Calculated properties

According to r2SCAN+rVV10, Pb$_2$Ba$_3$S$_7$(100) (P2$_1$/c, no. 14) has a γ$_{surf}$ of 0.4 J/m^2.
According to r2SCAN+rVV10, a (100)-oriented surface of cadmium(II) telluride (CdTe) has a valence band maximum below the vacuum level of 5.5 eV. Measurements on CdTe (F-43m) find an ionisation energy of 5.78 eV.
According to r²SCAN, CdCu$_2$GeTeSe$_3$(001) (Cm, no. 8) (remark: may be polar) has a γ$_{surf}$ of 0.7 J/m^2.
At the r²SCAN level, a neutral O vacancy in Ba2MnRuO6 (R-3m) shows a total magnetic moment difference (cell with one vacancy minus perfect cell) of 0.00 μB.
According to PBEsol, CuAl2-type iron distannide has a modulus of rigidity (G) of 71 GPa and a tensile modulus of 175 GPa.
According to r²SCAN, Au$_5$Sr(30$\bar{3}$1) (P6/mmm, no. 191) has a γ$_{surf}$ of 0.9 J/m^2.
At the r²SCAN level, Al$_3$TaTi$_4$ (P4/mmm, no. 123) (remark: the magnetic order is undecided) shows a largest local moment of 0.24 μB, a magnetization of 0.00 T, a magnitude of the spin polarization at the Fermi level of 0.00 % and a lowest energy among non-FM spin configurations, referenced to FM of -1 meV per magnetic atom.
According to r²SCAN, AuLuGe(0001) (P6$_3$mc, no. 186) has a γ$_{surf}$ of 1.4 J/m^2.
At the r²SCAN level, Be$_2$AgTi$_2$(211) (P4/mbm, no. 127) shows a γ$_{surf}$ of 2.3 J/m^2.
According to r2SCAN+U, Mn2CrSbO6 (R3) has a theoretical density of 5.55 g/cm3 and an energy above the lowest-energy combination of other phases of -2 meV per atom.
According to r²SCAN, Al$_3$BeIr$_4$ (P4/mmm, no. 123) has a modulus of rigidity (G) of 142 GPa and a tensile modulus of 360 GPa.
At the HSE06 level, KNbO3 (Fd-3m) shows a formation energy from the elements of -2.6 eV per atom. In experiments on KNbO3 (orthorhombic perovskite, Amm2), the formation enthalpy is -1336 kJ/mol (powder, 298 K, oxide melt solution calorimetry with thermochemical cycle).
According to r²SCAN, TaLa$_6$O$_{12}$ (R$\bar{3}$, no. 148) has a volume of 16 Å³ per atom.
According to G0W0 from HSE06, scandium sesquitelluride (Sc$_2$Te$_3$) (Fddd, no. 70) (start: HSE06) has a smallest direct quasiparticle gap from G0W0 on top of HSE06 of 1.06 eV and a smallest vertical gap relative to the band gap E$_g$, both from HSE06-based G₀W₀ of 0.00 eV.
According to r²SCAN, Ir$_3$MoTi$_4$(314) (I4/mmm, no. 139) has a γ$_{surf}$ of 2.7 J/m^2.
At the r2SCAN+rVV10 level, F in an interstitial position ($\mathrm{F_{i}}$) in Zn$_2$HgMgSe$_4$ (I$\bar{4}$2m, no. 121) shows a ΔV$_{rel}$(F_i) of 2.1 Å³ and a change in the cell's net magnetic moment due to a single fluorine interstitial of 0.00 μB.
At the r2SCAN+rVV10 level, TaSn$_{11}$Pb$_4$Te$_{16}$(100) (Cm, no. 8) shows a γ$_{surf}$ of 0.4 J/m^2.
At the r²SCAN level, orthorhombic lithium gallium disulfide(100) shows a γ$_{surf}$ of 0.6 J/m^2.
According to HSE06+D3, ordered Cd$_{0.75}$Zn$_{0.25}$Te (P$\bar{4}$3m, no. 215) has a theoretical minimum vertical gap between the valence and conduction bands of 1.83 eV, a theoretical band-gap energy (incl. SOC) of 1.52 eV, a theoretical density of 5.94 g/cm3 and an energy above the lowest-energy combination of other phases of 8 meV per atom.
At the r²SCAN level, MgAg$_2$GeS$_4$ (Pc, no. 7) shows a net spin moment of 0.0 μB/atom.
At the HSE06+D3 level, wurtzite-derived zinc antimony nitride shows a theoretical minimum vertical gap between the valence and conduction bands of 1.69 eV, a theoretical band-gap energy (incl. SOC) of 1.69 eV, a theoretical density of 6.48 g/cm3 and an energy above the lowest-energy combination of other phases of 103 meV per atom. Experiment gives Zn2SbN3 (alloy, P63mc) a band gap of 1.55 eV (film, 4.25 K, near-band-edge photoluminescence).
According to r2SCAN+rVV10, Zn$_2$Ti$_3$N (P4$_1$32, no. 213) has a volume of 13 Å³ per atom.
According to r²SCAN, Mn$_7$Ti$_5$ (P$\bar{3}$m1, no. 164) has a formation energy from the elements of -0.1 eV per atom.
At the r²SCAN level, AlDy(310) (Pm$\bar{3}$m, no. 221) shows a vacuum work function of 3.4 eV.